Calculated properties

AlGaIn₂O₆ (space group Cm, No. 8)
functional: GGA-PBEsol
atomic volume: 11.2 Å3/atom

B₃N₄Sc (space group Imm2, No. 44), at 3 GPa
functional: rev-vdW-DF2
atomic volume: 9.7 Å3/atom

Co (space group Fm-3m)
functional: GGA-PBE
atomic volume: 11.0 Å3/atom
lab value: volume 11.13 Å³/atom (diffraction)

rock-salt LaSe (space group Fm-3m)
functional: PW91
atomic volume: 28.4 Å3/atom
lab value: volume 27.82 Å³/atom (diffraction)

TiO2(B) (space group C2/m), +1.6% biaxial strain in the (001) plane
functional: PET-OMat-S (machine-learned potential)
atomic volume: 12.5 Å3/atom
lab value: unstrained TiO2 (P42/mnm): volume 10.39 Å³/atom (300 K, diffraction)

HfIrO₈Ru₂ (space group C2/m, No. 12)
functional: MACE-MPA-0 (machine-learned potential)
atomic volume: 11.4 Å3/atom

BaCaO₆Zr₂ (space group P4/mmm, No. 123), at 12 GPa
functional: PET-OMat-S (machine-learned potential)
atomic volume: 13.7 Å3/atom

cubic strontium hafnium oxide (space group Pm3̄m, No. 221)
functional: r²SCAN
atomic volume: 13.8 Å3/atom